Computed values

- SnMo₂O₈ (P3̄m1): r2SCAN+rVV10 mean atomic volume 15.2 Å3/atom
- Rb₃MnO₄ (P2₁/m): r2SCAN+U mean atomic volume 19.9 Å3/atom
- CsCl-type VFe: r²SCAN mean atomic volume 12.7 Å3/atom; vs lab value: volume = 12.32 Å³/atom (diffraction)
- Sr₅Ti₂O₉ (I4/mmm): r²SCAN mean atomic volume 14.2 Å3/atom
- AlBN₂ (Pna2₁): HSE mean atomic volume 7.9 Å3/atom
- Fe₃V₂WO₁₂ (Cc): r2SCAN+U mean atomic volume 10.6 Å3/atom
- Rb₅AuSn₄ (Cm): r²SCAN mean atomic volume 48.2 Å3/atom
- Cs₂NiAs₂ (Cmcm): r²SCAN mean atomic volume 32.4 Å3/atom
- Mn₃Co₂₀B₆ (Fm3̄m): r²SCAN mean atomic volume 9.8 Å3/atom
- CoSbS₃ (Pnma): r2SCAN+rVV10 mean atomic volume 18.4 Å3/atom
- NbVO₄ (Cmmm): r2SCAN+U mean atomic volume 11.1 Å3/atom
- VSBr₃ (Cmm2): r2SCAN+U+rVV10 mean atomic volume 27.3 Å3/atom